DFT results

formula  space group  system  functional  remark  result  measured
rutile tin dioxide  P42/mnm  -  PET-OMAD-S+D3(BJ) (machine-learned potential)  -  lowest Γ-point phonon frequency excluding acoustic modes (imaginary reported as negative) 35.19 cm⁻¹  -
tetragonal SrYSn4  I-4m2  -  SevenNet-0 (machine-learned potential)  doubtful: it relaxed to a cell whose proportions differ from the given one's by over 8%  lowest Γ-point phonon frequency excluding acoustic modes (imaginary reported as negative) -37.19 cm⁻¹  -
rhombohedral W2NiAl3  R-3m  uniaxially strained by -1.5% along [0001]  EAM (force field)  doubtful: it relaxed to a cell whose proportions differ from the given one's by over 8%  lowest Γ-point phonon frequency excluding acoustic modes (imaginary reported as negative) 62.60 cm⁻¹  -
As3Se2  R-3m  -  r²SCAN  doubtful: it relaxed to a cell whose proportions differ from the given one's by over 8%  lowest Γ-point phonon frequency excluding acoustic modes (imaginary reported as negative) 24.71 cm⁻¹  -
tetragonal Ag2CuTaTe4  P-42m  -  vdW-DF2  -  lowest Γ-point phonon frequency excluding acoustic modes (imaginary reported as negative) 28.86 cm⁻¹  -
tetragonal Ga2Se3 (gallium(III) selenide)  I41md  ε_biax = +1.2% in the (001) plane  r²SCAN  -  lowest Γ-point phonon frequency excluding acoustic modes (imaginary reported as negative) 47.79 cm⁻¹; relative permittivity εr (electronic contribution, averaged over directions) 5.416; static refractive index n(0) averaged over directions 2.327; refractive index difference ne − no -0.082  unstrained Ga2Se3 (F-43m): refractive index = 2.7 (Wemple-DiDomenico fit to the index from reflectance below the gap); unstrained Ga2Se3 (phase not stated): electronic permittivity = 8.9
cubic GdRu2  Fd-3m  -  HSE06  not the ground state  lowest Γ-point phonon frequency excluding acoustic modes (imaginary reported as negative) -81.00 cm⁻¹  -
triclinic CdZnSi2SbP3  P1  -  HSE06  -  lowest Γ-point phonon frequency excluding acoustic modes (imaginary reported as negative) 71.43 cm⁻¹  -
monoclinic Li2SiS3  Cc  -  r²SCAN  -  lowest Γ-point phonon frequency excluding acoustic modes (imaginary reported as negative) 99.37 cm⁻¹; relative permittivity εr (electronic contribution, averaged over directions) 4.048; static refractive index n(0) averaged over directions 2.012  -
tetragonal HfSiO4 (hafnium silicate)  I41/amd  shear strain of +1.5% between the [110] and [001] directions  PBEsol  -  lowest Γ-point phonon frequency excluding acoustic modes (imaginary reported as negative) 134.8 cm⁻¹; lattice thermal conductivity at room temperature, averaged over x, y and z 18.97 W m⁻¹ K⁻¹; lattice thermal conductivity perpendicular to the c axis at room temperature 18.42 W m⁻¹ K⁻¹; lattice contribution to the c-axis thermal conductivity at room temperature 20.07 W m⁻¹ K⁻¹; isotropic average of the lattice thermal conductivity tensor at room temperature in the absence of isotopic disorder 19.08 W m⁻¹ K⁻¹  unstrained HfSiO4 (I41/amd): thermal conductivity = 11 W/(m K) (polycrystal, 295 K)
Zr2MoCu  P4/mmm  -  r²SCAN  -  lowest Γ-point phonon frequency excluding acoustic modes (imaginary reported as negative) 96.22 cm⁻¹  -
rhombohedral LaAlPAs  R3m  -  rev-vdW-DF2  -  lowest Γ-point phonon frequency excluding acoustic modes (imaginary reported as negative) -35.28 cm⁻¹  -